DFT results

GaAl3N3As in Cm | SevenNet-0 (machine-learned potential) | volume 14 Å³/atom
gold gallium sulfide (AuGaS2) in No. 122 | HSE06 | theoretical smallest direct gap 1.002 eV
intermetallic Ti4Mg3 in No. 191 | LDA | density of states within about 0.2 eV of the Fermi level 1.457 states/eV per atom
ThSe2Cl2 in No. 12, +3% biaxial strain parallel to (001) | HSE06+D3(BJ) | theoretical band gap 1.8 eV
intermetallic CuSn4 in No. 68, uniaxial strain ∥ [010]: +1% | r²SCAN | density of states within about 0.2 eV of the Fermi level 0.406 states/eV per atom | energy relative to the unstrained cell 0.886 meV/atom | uniaxial stress, positive in tension 0.796 GPa
LaTiBN in No. 129 | r2SCAN+SOC | magnetic moment 0.4 μB/atom
WC-type ZrTe, +1.6% biaxial strain parallel to (10-10) | LDA | volume 23 Å³/atom [experiment: unstrained ZrTe (P-6m2): volume 23.68 Å³/atom (diffraction)]
intermetallic TiIn6 in No. 225, same cell size and shape as ZrIn6 | LDA | density of states within about 0.2 eV of the Fermi level 0.628 states/eV per atom
alpha-Sr2VO4 in I4/mmm, +0.8% biaxial strain in the (100) plane | MACE-MPA-0 (machine-learned potential) | energy relative to the unstrained cell 0.973 meV/atom | mean in-plane stress, positive in tension 1.401 GPa
SbInO3 in No. 161 | r²SCAN (remark: doubtful) | formation energy -1.5 eV/atom
sodium aluminum selenide (NaAlSe2) in No. 15 | PBEsol | theoretical band gap 2.5 eV
BaSrPd2P2 in P-3m1 | PBEsol (remark: without LO-TO splitting) | highest zone-center phonon 298 cm-1